DFT results

With vdW-DF3-opt1, we obtain for zinc-blende gallium arsenide (+2.25% shear strain between [110] and [001]) (remark: without LO-TO splitting) a highest zone-center phonon of 265 cm⁻¹. Experiment gives unstrained GaAs (F-43m) a highest zone-centre phonon of 267.5 cm⁻¹ (zone-centre TO phonon).

With DFT (LDA), we obtain for HgTi2 (I4/mmm) a density of states within about 0.2 eV of the Fermi level of 0.846 states/eV per atom and a mean Fermi velocity of 2.629 10⁵ m/s.

With SevenNet-l3i5 (machine-learned potential), we obtain for paratellurite (tellurium dioxide) (-1% biaxial strain in the (110) plane) a volume of 15.4 Å³ per atom. Measurements on unstrained TeO2 (P41212) find a volume of 14.66 Å³/atom (diffraction).

With DFT-HSE06, we obtain for Ti2CSi MAX phase (+0.5% biaxial strain in the (0001) plane) (remark: without LO-TO splitting) a highest zone-center phonon of 651 cm⁻¹.

Calculations on Sc2LuS3 (P-3m1) with MS1 yield a formation energy of -1.90 eV per atom.

Calculations on ZnBa3N2O (P4/mmm) with SevenNet-0 (machine-learned potential) yield a volume of 22.8 Å³ per atom.

With PBEsol+SOC, we obtain for AlAgAu2 (P4/mmm) a density of states within about 0.2 eV of the Fermi level of 0.271 states/eV per atom.

Calculations on Sr4CdO5 (I4/mmm) with DFT-r2SCAN (remark: doubtful) yield a hole mass (harmonic mean over directions) of 2.631 m_e.

Calculations on V3Hf3C2N4 (P3m1) with MACE-MPA-0 (machine-learned potential) yield a shear modulus (Hill average) of 131.0 GPa, a Young's modulus (Hill average) of 334.5 GPa, an elastic constant C11 of 431.1 GPa, an elastic constant C12 of 166.2 GPa, an elastic constant C13 of 166.9 GPa and an elastic constant C33 of 391.0 GPa.

With DFT-r2SCAN, we obtain for NbCu5 (F-43m) (at 6 GPa) a density of states within about 0.2 eV of the Fermi level of 0.453 states/eV per atom.

Calculations on ordered BaS0.5Se0.5 (R-3m) with HSE06+BSE yield a refractive index at 589 nm with excitons of 2.509.

Calculations on ordered TiPdGe0.5Si0.5 (R3m) (+1.2% biaxial strain in the (0001) plane) with DFT-r2SCAN yield a lowest optical phonon at the zone centre (negative if imaginary) of 62.91 cm⁻¹.